Calculated properties

DFT (r2SCAN) predicts that tetragonal Ta4Pt5Zn (#123) has a G-modulus of 118 GPa, a modulus of elasticity in tension of 305 GPa, a Poisson's coefficient ν of 0.29, a ρ_calc of 18.6 g cm⁻³, a bulk modulus under hydrostatic loading of 247 GPa and a universal elastic anisotropy index of 0.79. DFT (r2SCAN) predicts that hexagonal NbMnSi (#189) has a G-modulus of 109 GPa, a modulus of elasticity in tension of 266 GPa, a Poisson's coefficient ν of 0.22, a ρ_calc of 6.78 g cm⁻³, a bulk modulus under hydrostatic loading of 157 GPa and a universal elastic anisotropy index of 0.71. r2SCAN+rVV10 predicts that orthorhombic GaGeBr (#63) has a G-modulus of 19.1 GPa, a modulus of elasticity in tension of 46.4 GPa, a Poisson's coefficient ν of 0.21, a ρ_calc of 4.64 g cm⁻³, a bulk modulus under hydrostatic loading of 23.1 GPa and a universal elastic anisotropy index of 1.8. r2SCAN+U predicts that tetragonal CoSb2O4 (#84) has a G-modulus of 19.2 GPa, a modulus of elasticity in tension of 51.9 GPa, a Poisson's coefficient ν of 0.35, a ρ_calc of 5.60 g cm⁻³, a bulk modulus under hydrostatic loading of 57.4 GPa and a universal elastic anisotropy index of 3.8. DFT (r2SCAN) gives tetragonal YSc4Ir5 (#123) a G-modulus of 68.7 GPa, a modulus of elasticity in tension of 182 GPa, a Poisson's coefficient ν of 0.32, a ρ_calc of 11.9 g cm⁻³, a bulk modulus under hydrostatic loading of 171 GPa and a universal elastic anisotropy index of 0.38. DFT (r2SCAN) gives AgCuPS4 (I-4) a G-modulus of 13.1 GPa, a modulus of elasticity in tension of 35.7 GPa, a Poisson's coefficient ν of 0.37, a ρ_calc of 3.63 g cm⁻³, a bulk modulus under hydrostatic loading of 44.0 GPa and a universal elastic anisotropy index of 0.64. DFT (r2SCAN) predicts that Li2Si2O5 (Ccc2) has a G-modulus of 52.5 GPa, a modulus of elasticity in tension of 130 GPa, a Poisson's coefficient ν of 0.24, a ρ_calc of 2.46 g cm⁻³, a bulk modulus under hydrostatic loading of 81.5 GPa and a universal elastic anisotropy index of 0.31. In experiments on Li2Si2O5 (Ccc2), the Young's modulus is 122 GPa (polycrystal, 295 K, ultrasonic resonance), the Poisson's ratio is 0.19 (polycrystal) and the density is 2.454 g/cm³ (orthorhombic). In experiments on Li2Si2O5 (amorphous), the shear modulus is 30 GPa. DFT (r2SCAN) gives La2Pd4GaGe3 (P-4m2) a G-modulus of 34.9 GPa, a modulus of elasticity in tension of 95.1 GPa, a Poisson's coefficient ν of 0.36, a ρ_calc of 8.46 g cm⁻³, a bulk modulus under hydrostatic loading of 115 GPa and a universal elastic anisotropy index of 1.1. DFT (r2SCAN) predicts that tetragonal BaAgIn2Ga (#107) has a G-modulus of 28.6 GPa, a modulus of elasticity in tension of 72.2 GPa, a Poisson's coefficient ν of 0.26, a ρ_calc of 6.92 g cm⁻³, a bulk modulus under hydrostatic loading of 49.7 GPa and a universal elastic anisotropy index of 0.34. r2SCAN+rVV10 predicts that orthorhombic BaYAgSe2S (#63) has a G-modulus of 31.8 GPa, a modulus of elasticity in tension of 79.8 GPa, a Poisson's coefficient ν of 0.26, a ρ_calc of 5.67 g cm⁻³, a bulk modulus under hydrostatic loading of 54.3 GPa and a universal elastic anisotropy index of 0.17. DFT (r2SCAN) gives rhombohedral Au2GeTe (#166) a G-modulus of 19.3 GPa, a modulus of elasticity in tension of 54.0 GPa, a Poisson's coefficient ν of 0.40, a ρ_calc of 11.5 g cm⁻³, a bulk modulus under hydrostatic loading of 90.9 GPa and a universal elastic anisotropy index of 6.4. DFT (r2SCAN) predicts that tetragonal NdRuSi (#129) has a G-modulus of 50.0 GPa, a modulus of elasticity in tension of 125 GPa, a Poisson's coefficient ν of 0.26, a ρ_calc of 7.34 g cm⁻³, a bulk modulus under hydrostatic loading of 77.4 GPa and a universal elastic anisotropy index of 1.6.